DFT (PBEsol) run on MgHg8 in I4/mmm finished: calculated VBM–CBM gap = 0.00 eV
r2SCAN meta-GGA run on MgAg2Mn2O6 in R-3 finished: calculated VBM–CBM gap = 1.63 eV
HSE06 hybrid DFT run on tetragonal W5Si3, pressurized to 6 GPa finished: calculated VBM–CBM gap = 0.00 eV; vs measured: W5Si3 (I4/mcm) at ambient pressure: band gap = 0 eV (a metal, no gap)
HSEsol run on Lu2AlNbO7 in Cm finished: calculated VBM–CBM gap = 5.69 eV
DFT-LDA run on L12 Ni3Sn in Pm-3m, +1.2% uniaxial strain parallel to [001] finished: calculated VBM–CBM gap = 0.00 eV; vs measured: unstrained Ni3Sn (P63/mmc): band gap = 0 eV (a metal, no gap)
optB86b-vdW run on TiHg in P4/nmm finished: calculated VBM–CBM gap = 0.00 eV
DFT-LDA run on In2Br3I3 in P-6, at 3 GPa finished: calculated VBM–CBM gap = 0.97 eV
r2SCAN meta-GGA run on Pb3GeSn2 in P3m1 finished: calculated VBM–CBM gap = 0.00 eV
SCAN run on AuCu3Sn4 in P-3m1, +1% uniaxial strain parallel to [11-20] finished: calculated VBM–CBM gap = 0.00 eV
PBEsol+SOC run on Mn4HgGaC2 in P-6m2 finished: calculated VBM–CBM gap = 0.00 eV
evGW0@r2SCAN run on MgSc2SiS6 in R-3 finished: calculated VBM–CBM gap = 3.02 eV
HSE06 hybrid DFT run on VS in I4_1md finished: calculated VBM–CBM gap = 0.00 eV
DFT (PBEsol) run on NbRu3 in I4/mmm finished: calculated VBM–CBM gap = 0.00 eV; vs measured: NbRu3 (phase not stated): band gap = 0 eV (a metal, no gap)
DFT-LDA run on CaMgHg2Zn3S7 in Cm, pressurized to 1 GPa finished: calculated VBM–CBM gap = 1.33 eV
PBEsol+DMFT run on HfNbTaTiC4 in P-1 finished: calculated VBM–CBM gap = 0.00 eV
r2SCAN meta-GGA run on ZnInGaSe3Te in P1, uniaxial strain ∥ [100]: +2.4%, transverse dimensions constant finished: calculated VBM–CBM gap = 1.48 eV
vdW-DF-cx run on NaAu3ZrSe2S2 in Cmm2, fixed NaAg3ZrSe2S2 cell finished: calculated VBM–CBM gap = 0.24 eV
r2SCAN meta-GGA run on Ga3AlAs4 in Cm finished: calculated VBM–CBM gap = 1.10 eV; vs measured: Ga0.75Al0.25As (alloy, F-43m): band gap = 1.81 eV (film, 300 K, direct, reflectivity)
HSE06 hybrid DFT run on Ti4N2O5 in I4cm finished: calculated VBM–CBM gap = 2.72 eV
OFR2 run on VNbWRu3 in P4mm, (001) in-plane biaxial strain of +0.8% finished: calculated VBM–CBM gap = 0.00 eV
MN15 run on β-Mn2V2O7 in C2/m finished: calculated VBM–CBM gap = 4.59 eV; vs measured: band gap = 1.75 eV (beta, monoclinic thortveitite-like, powder, UV-vis diffuse reflectance)
DD-r2SCANH run on MgZnSSe in Pm finished: calculated VBM–CBM gap = 3.73 eV
HSE06 hybrid DFT run on Y2ZnIn in Imm2 finished: calculated VBM–CBM gap = 0.00 eV
HSE06 hybrid DFT run on Pb2Cd2SnS5 in I4mm, -1% biaxial strain in the (110) plane finished: calculated VBM–CBM gap = 0.57 eV
HSE06 hybrid DFT run on NaSr2Fe2N3 in C2/c, uniaxial strain ∥ [100]: -4.5%, transverse dimensions constant finished: calculated VBM–CBM gap = 1.68 eV
r2SCAN meta-GGA run on Nb2TiTa2C5 in R3m, pressurized to 2 GPa finished: calculated VBM–CBM gap = 0.00 eV
HSE06 hybrid DFT run on B2 IrAl, (111) in-plane biaxial strain of -0.75% finished: calculated VBM–CBM gap = 0.00 eV
HISS+SOC run on CrW3C2N2 in P3m1 finished: calculated VBM–CBM gap = 0.00 eV
HSE06 hybrid DFT run on WPt3S8 in C2/m finished: calculated VBM–CBM gap = 0.00 eV
HSE06 hybrid DFT run on Li2AgAsSeS3 in Cm, (100) in-plane biaxial strain of -1.2% finished: calculated VBM–CBM gap = 2.44 eV
rSCAN run on TiSi2O6 in C2, +2.4% uniaxial strain along [010] finished: calculated VBM–CBM gap = 4.90 eV
DFT-LDA run on Cd3MnS3Se in Amm2, (001) in-plane biaxial strain of +2% finished: calculated VBM–CBM gap = 0.21 eV